DFT results

1. YAuTe2 [P-421m], (001) surface, slab: large: r2SCAN ΔE_O* (r2SCAN) 0.682 eV
2. SrScPt [No. 129]: r2SCAN volume per atom 27.1 Å3/atom
3. Co47PdGa16 [No. 42]: r2SCAN heat of formation -0.02 eV atom⁻¹
4. SrSm2Mo4O16 [No. 15]: HSE06 volume per atom 14.1 Å3/atom
5. Sc3HfN4 [No. 65], copper interstitial (Cu_i): r2SCAN binding energy (BE) of one additional Cu atom -6.15 eV, relaxation volume Ω_rel of an interstitial copper atom 14.0 Å^3, change in total cell magnetisation on addition of one copper atom 0.00 μB
6. Mg2Cu [Fddd], (130) surface: r2SCAN work function Φ 3.83 eV
7. Bi2O2Se [I4/mmm]: HSE06 calculated band-gap energy 1.09 eV
8. CaTe3O8 [No. 15]: r²SCAN, Reuss's bound at 300 K r2SCAN Reuss-averaged bulk modulus at 300 K 53.5 GPa
9. SrAg8Al4 [No. 139]: r²SCAN+rVV10 calculated density 7.55 g/cc, E_compound − E_competing phases -5 meV/atom, cohesive energy per atom 3.42 eV atom⁻¹, DOS at the Fermi level 0.28 per eV per atom
10. Cs8MnAu8I15Br8 [No. 1]: r²SCAN+rVV10 bulk modulus B_0 16 GPa
11. CdSnO3 [Pnma]: HSE06 magnetic moment 0.00 μB/atom
12. Zr4PbC2 [No. 63]: r²SCAN+rVV10 heat of formation -0.72 eV atom⁻¹
13. molybdenum diiodide [No. 64]: HSE06 calculated band-gap energy 2.53 eV
14. Co2MnIn [Fm-3m]: r2SCAN volume per atom 13.8 Å3/atom
15. LiFeGeO4 [No. 146]: HSE06 (remark: the magnetic order is undecided) magnetic moment 0.00 μB/atom
16. cobalt carbodiimide [No. 194], hydrogen interstitial (H_i): r2SCAN binding energy (BE) of one additional H atom -1.19 eV, relaxation volume Ω_rel of an interstitial hydrogen atom 2.9 Å^3, change in total cell magnetisation on addition of one hydrogen atom 1 μB
17. Sc3AsS2 [No. 71], neutral scandium-site vacancy (V_Sc), Sc-rich: r²SCAN+rVV10 energy of formation 1.86 eV
18. antiperovskite Fe3RhN [Pm-3m]: r2SCAN largest atomic magnetic moment 2.74 μB, spontaneous magnetization 1.99 T, magnitude of the spin polarisation P at the Fermi energy 78 %, energetic preference for ferromagnetism over the lowest-lying alternative ordering 112 meV per magnetic atom [observed: saturation moment per atom = 1.66 μB (powder, saturation magnetisation)]
19. CaV2O6 [Pnma]: r2SCAN bulk modulus B_0 102 GPa [observed: CaV2O6 (C2/m): bulk modulus = 49.1 GPa (powder, high-pressure synchrotron X-ray diffraction)]
20. Zr2Zn [No. 139]: r²SCAN+rVV10 volume per atom 20.2 Å3/atom
21. La2SbN [No. 11]: r2SCAN bulk modulus B_0 63 GPa
22. ErPd3Zn2 [No. 194]: r2SCAN heat of formation -0.76 eV atom⁻¹
23. FePd2 [No. 164]: r2SCAN largest atomic magnetic moment 3.31 μB, spontaneous magnetization 1.04 T, magnitude of the spin polarisation P at the Fermi energy 62 %, energetic preference for ferromagnetism over the lowest-lying alternative ordering 6 meV per magnetic atom
24. zircon-type yttrium arsenate [No. 141]: G₀W₀@r²SCAN, before the exciton calculated G0W0 band gap without excitonic effects 7.27 eV
25. InAl2As3 [No. 9], cadmium substitutional on indium (Cd_In): a hydrogen-like model (on r²SCAN+rVV10's band mass) (remark: a hydrogen-like estimate) acceptor energy level E_A measured from the top of the valence band 0.04 eV, min(E_T − E_V, E_C − E_T) for the deepest defect level 0.04 eV
26. gallium monoxide [No. 194], no spin: HSE06 volume per atom 13.8 Å3/atom
27. MgMnZr2O6 [No. 146]: r²SCAN+U shear modulus G 67 GPa, E 176 GPa
28. Cd5OS4 [I-4]: HSE06 calculated smallest direct gap 1.75 eV
29. CaYBiSe4 [No. 62], ion: Mn2+: r²SCAN+U, scaled to measurement r²SCAN+U emission energy E_em of Mn²⁺ 2.039 eV
30. ThCr2Si2-type SrPd2Sb2: HSE06 with spin-orbit coupling HSE06 energy gap without minus with spin-orbit interaction 0.00 eV
31. NiFe2O4 [P4122]: r²SCAN+U heat of formation -1.60 eV atom⁻¹ [observed: NiFe2O4 (trevorite, Fd-3m): formation enthalpy = -258.1 kcal/mol]
32. ZnN2H4Te [No. 4]: r²SCAN+D4 calculated band-gap energy 2.85 eV